Calculated properties

## CuSTeZn in R3m
MACE-MPA-0 (machine-learned potential) results
remark: without LO-TO splitting
highest zone-center phonon frequency: 266 cm-1

## Hf2ZrTiO8 in Cmmm
DFT-PBEsol results
remark: without LO-TO splitting
highest zone-center phonon frequency: 792 cm-1

## Sr2ZrTiO6 in P4mm
DFT-PBEsol results
remark: without LO-TO splitting
highest zone-center phonon frequency: 810 cm-1

## cubic perovskite CaMoO3 in Pm-3m, at 3 GPa
PET-OMAD-S (machine-learned potential) results
remark: without LO-TO splitting
highest zone-center phonon frequency: 711 cm-1

## Zr3GeO8 in Pmmm
SevenNet-l3i5 (machine-learned potential) results
remark: without LO-TO splitting
highest zone-center phonon frequency: 665 cm-1

## AsBr6Cs2Cu in P4/mmm
PET-OMAD-S (machine-learned potential) results
remark: without LO-TO splitting
highest zone-center phonon frequency: 153 cm-1

## GeLaLiP2 in Pmmm
DFT-PBEsol results
remark: without LO-TO splitting
highest zone-center phonon frequency: 376 cm-1

## Co5CuRu in P-6m2
SevenNet-l3i5 (machine-learned potential) results
remark: without LO-TO splitting
highest zone-center phonon frequency: 316 cm-1

## AlN3Sc2 in Immm, +3% equibiaxial strain in (001)
CHGNet 0.3.0+D3(BJ) (machine-learned potential) results
remark: without LO-TO splitting
highest zone-center phonon frequency: 502 cm-1

## CuAu-ordered In0.5Ga0.5P in P-4m2
DFT-PBE results
remark: without LO-TO splitting
highest zone-center phonon frequency: 326 cm-1
lab value: In0.5Ga0.5P (alloy, F-43m): highest zone-centre phonon = 372 cm⁻¹ (infrared transmission)

## Al4LaTi in P6/mmm
PET-MAD-S 1.6 (machine-learned potential) results
remark: without LO-TO splitting
highest zone-center phonon frequency: 366 cm-1

## NbSe2, atomically thin sheet
DFT-PBE results
remark: without LO-TO splitting
highest zone-center phonon frequency: 283 cm-1

## CdF2 in Pbcn
DFT-PBE results
remark: without LO-TO splitting
highest zone-center phonon frequency: 427 cm-1
lab value: CdF2 (Fm-3m): highest zone-centre phonon = 315 cm⁻¹ (300 K, Raman scattering)

## O6Sc2TiZn in R3
MACE-MPA-0 (machine-learned potential) results
remark: without LO-TO splitting
highest zone-center phonon frequency: 651 cm-1

## wurtzite CdS in P63mc, at 4 GPa
DFT-PBEsol results
remark: without LO-TO splitting
highest zone-center phonon frequency: 322 cm-1
lab value: CdS (F-43m): highest zone-centre phonon = 246 cm⁻¹ (film, 4.1 nm, 100 K, in situ resonant Raman)

## Li2MnN2 in P-3m1, -0.75% strain applied along the [1-100] axis
PET-OMat-S (machine-learned potential) results
remark: without LO-TO splitting
highest zone-center phonon frequency: 674 cm-1

## CSeSnZn in I212121
PET-OMAD-S (machine-learned potential) results
remark: without LO-TO splitting
highest zone-center phonon frequency: 608 cm-1

## Cd3HgZnS5 in Cm
Stillinger-Weber (force field) results
remark: without LO-TO splitting
highest zone-center phonon frequency: 431 cm-1

## Ru3Si2 in P-6m2
PET-OMat-S (machine-learned potential) results
remark: without LO-TO splitting
highest zone-center phonon frequency: 420 cm-1

## ordered Mg0.5Zn0.5O in R-3m, +1.6% equibiaxial strain in (0001)
MACE-MPA-0 (machine-learned potential) results
remark: without LO-TO splitting
highest zone-center phonon frequency: 498 cm-1

## AuS2Sb in P4mm, +2.4% strain applied along the [110] axis
PBE+D3(BJ) results
remark: without LO-TO splitting
highest zone-center phonon frequency: 311 cm-1

## A7 Sb, at 4.5 GPa
PBE+D3(BJ) results
remark: without LO-TO splitting
highest zone-center phonon frequency: 123 cm-1
lab value: Sb (R-3m): highest zone-centre phonon = 150 cm⁻¹ (at room temperature, by Raman spectroscopy, on crystalline antimony of 99.999% purity)

## ordered Rb0.5K0.5SbO3 in P4/mmm
MACE-MPA-0 (machine-learned potential) results
remark: without LO-TO splitting
highest zone-center phonon frequency: 687 cm-1

## ordered Mg0.5Zn0.5Se in P-4m2
DFT-PBEsol results
remark: without LO-TO splitting
highest zone-center phonon frequency: 303 cm-1

## Sn5SeTe4 in I4/mmm
MACE-MPA-0 (machine-learned potential) results
remark: without LO-TO splitting
highest zone-center phonon frequency: 133 cm-1

## rocksalt NSc, +3% equibiaxial strain in (001)
SevenNet-0 (machine-learned potential) results
remark: without LO-TO splitting
highest zone-center phonon frequency: 263 cm-1
lab value: NSc (Fm-3m): highest zone-centre phonon = 340.7 cm⁻¹ (film, spectroscopic ellipsometry)

## Cu3Ir in Fm-3m, using the CoCu3 cell parameters
PET-OMat-S (machine-learned potential) results
remark: without LO-TO splitting
highest zone-center phonon frequency: 256 cm-1

## BiGaGeTe4 in I-4m2
PET-OMAD-S (machine-learned potential) results
remark: without LO-TO splitting
highest zone-center phonon frequency: 149 cm-1

## Ag6InSn in P4/mmm
MACE-MPA-0 (machine-learned potential) results
remark: without LO-TO splitting
highest zone-center phonon frequency: 126 cm-1

## BiKO6Zr2 in I-42m
MACE-MPA-0 (machine-learned potential) results
remark: without LO-TO splitting
highest zone-center phonon frequency: 734 cm-1

## NiO in P42/mmc, +1% strain applied along the [100] axis
SevenNet-l3i5 (machine-learned potential) results
remark: without LO-TO splitting
highest zone-center phonon frequency: 449 cm-1
lab value: unstrained NiO (R-3m): highest zone-centre phonon = 398.6 cm⁻¹ (295 K, infrared reflectivity)

## ordered Cd0.5Zn0.5S in P-4m2, -1.5% strain applied along the [100] axis
Stillinger-Weber (force field) results
remark: without LO-TO splitting
highest zone-center phonon frequency: 454 cm-1